zinc-blende SiGe | DFT-PBEsol | Voigt–Reuss–Hill shear modulus 56.32 GPa | Young's modulus (Voigt–Reuss–Hill average) 137.4 GPa | ΔE (vs. Pmm2 phase) 7.61 meV atom⁻¹ | νH 0.220 | empirically estimated Vickers hardness 8.505 GPa
tungsten difluoride dioxide [Pmc2_1, orthorhombic], +1% biaxial strain parallel to (100) | rev-vdW-DF2 | mean atomic volume 19.9 Å³/atom
CrMoNi6 [P-6m2, hexagonal], P = 2.5 GPa | DFT-PBEsol | net magnetic moment μ 0.27 μB/atom
wurtzite indium(III) phosphide [P6_3mc, hexagonal] | DFT-PBEsol | reciprocal of the direction-averaged inverse hole effective mass 0.147 m_0 [observed: InP (P63mc): hole mass = 0.25 m_e (nanostructure, in the basal plane, magneto-photoluminescence up to 29 T)]
Cs4As3Cl3 [Cm], +2% biaxial strain in the (001) plane, other dimensions held | DFT-PBEsol | energy difference ΔE with respect to the unstrained lattice 1.211 meV atom⁻¹ | average in-plane normal stress (+ tensile, − compressive) 0.283 GPa
FeSbS4 [Cm] | PBE+D3(BJ) | a 6.116 Å | length of lattice vector b 3.473 Å | unit cell dimension c 10.74 Å | density 4.452 g/cm^3 | average nearest-neighbor distance 2.451 Å | conventional unit-cell parameter β 90.34 °
Hf2Sn2S7Se [Cm, monoclinic], +1% biaxial strain parallel to (001) | DFT-PBEsol | a 12.84 Å | length of lattice vector b 7.323 Å | unit cell dimension c 7.288 Å | density 5.296 g/cm^3 | average nearest-neighbor distance 2.542 Å | d_min(Se–first shell) 2.669 Å
In4P2AsSb [P-4m2, tetragonal] | GFN1-xTB (tight binding) (remark: without LO-TO splitting) | top zone-centre optical mode 333 1/cm
CoNi3Si8 [Pmmm, orthorhombic] | r2SCAN+rVV10 (remark: doubtful: it includes the strain energy of another functional's geometry) | ΔHf -0.42 eV per atom
BaCuP [P6_3/mmc, hexagonal] | PW91 | mean density of states in a window of roughly ±0.2 eV centred on EF 0.184 states/eV per atom
V2MoS6 [P4_2/mnm, tetragonal], P = 15 GPa | DFT-r2SCAN | relative change in volume ΔV/V0 -9.793 %
NiCuAl2 [P4/mmm] | AM05 | mean density of states in a window of roughly ±0.2 eV centred on EF 0.234 states/eV per atom | average vF 8.972 10⁵ m/s
BiScSTe2 [R3m, rhombohedral] | r2SCAN+D3(BJ) | ΔHf -1.01 eV per atom
RbNaPb2Cl6 [P4/mmm] | PBE+D3 | effective mass of electrons 0.83 m_0
MgCd2ZnO4 [Pm, monoclinic] | DFT-PBEsol | mean atomic volume 13.8 Å³/atom
LiO [P42/mmc] | DFT (LDA) | mean density of states in a window of roughly ±0.2 eV centred on EF 0.422 states/eV per atom
MoV3O8 [Cm, monoclinic] | SevenNet-0 (machine-learned potential) (remark: without LO-TO splitting) | top zone-centre optical mode 762 1/cm
In4As3P [P-43m, cubic] | DFT-PBE | ΔHf -0.23 eV per atom
MgSnSeTe [P4/mmm] | DFT-HSE06 | calculated E_gap 0.00 eV
Zr2GeSiTe8 [Pmmm, orthorhombic] | DFT-r2SCAN | mean atomic volume 31.7 Å³/atom
lanthanum lutetium oxide [R-3c, rhombohedral], P = 12 GPa | DFT-PBEsol | a 5.844 Å | unit cell dimension c 13.69 Å | density 8.909 g/cm^3 | average nearest-neighbor distance 2.164 Å | d_min(La–first shell) 2.277 Å | longest La bond length in the first coordination shell 2.277 Å
Ni2AsSb [P-6m2, hexagonal], uniaxially strained by +3% along [11-20] | DFT-PBEsol | unit cell dimension c 4.979 Å | density 8.393 g/cm^3 | average nearest-neighbor distance 2.449 Å | d_min(As–first shell) 2.478 Å | longest As bond length in the first coordination shell 2.507 Å | mean transverse strain ε_trans -1.000 %
MnFe3Pd2Co2 [P4mm] | DFT-PBE | calculated E_gap 0.00 eV
6H-silicon carbide [P6_3mc, hexagonal], +2.4% biaxial strain parallel to (11-20) | DFT-PBEsol | mean atomic volume 10.8 Å³/atom [observed: unstrained SiC (6-layer polytype, P63mc): volume = 10.36 Å³/atom (diffraction)]
Sn2GeSiO8 [Pmmm], +4.5% shear strain between [010] and [100] | BLYP | calculated E_gap 0.00 eV
VS2 [Pbcn] | DFT-r2SCAN (remark: doubtful: it includes the strain energy of another functional's geometry) | ΔHf -0.92 eV per atom
hafnium titanate [I-4m2, tetragonal], +2% biaxial strain parallel to (001) | PET-OMat-S (machine-learned potential) | mean atomic volume 13.1 Å³/atom
Hf3ZrO8 [P-42m, tetragonal], +0.8% biaxial strain parallel to (001) | DFT-PBE | mean atomic volume 11.5 Å³/atom
KLaCrO3 [C2, monoclinic], +2.4% biaxial strain parallel to (001) | DFT-r2SCAN | calculated E_gap 0.96 eV
CrMnSi2 [P21], +1% uniaxial strain along [010] | DFT-PBE | net magnetic moment μ 0.53 μB/atom
MnFePd3Ni3 [P2/m, monoclinic] | MACE-MPA-0 (machine-learned potential) (remark: without LO-TO splitting) | top zone-centre optical mode 241 1/cm
ZrTi [Pm-3m] | DFT-PBEsol | mean density of states in a window of roughly ±0.2 eV centred on EF 2.188 states/eV per atom | average vF 3.044 10⁵ m/s